Q: What does HSE06 give for alpha-quartz GeO2 (space group P3221)?
A: The ω of the strongest Raman line (ω > 50 cm⁻¹, HSE06) is 431 cm^-1, the Raman scattering efficiency of the strongest peak above 50 cm⁻¹ (HSE06) is 192.5 10⁻⁹ per cm and steradian, the HSE06 Raman efficiency summed over all non-longitudinal modes above 50 cm⁻¹ is 281.5 10⁻⁹ per cm and steradian, the HSE06 area fraction of the strongest peak in the Raman spectrum is 68 % and the highest zone-centre vibrational wavenumber from HSE06, excluding the LO shift is 971 cm^-1.
Experimentally, it has a highest zone-centre phonon of 960 cm⁻¹ (Raman).

Task: estimate the HSE06 result for tetragonal GdPaZr6O16 (space group I-4m2) (remark: with a line 75% as strong at 226 cm⁻¹).
Answer: ω of the strongest Raman line (ω > 50 cm⁻¹, HSE06) 100 cm^-1

Task: estimate the HSE06 result for rhombohedral Co2O3 (space group R-3c) (remark: with a line 82% as strong at 644 cm⁻¹).
Answer: ω of the strongest Raman line (ω > 50 cm⁻¹, HSE06) 478 cm^-1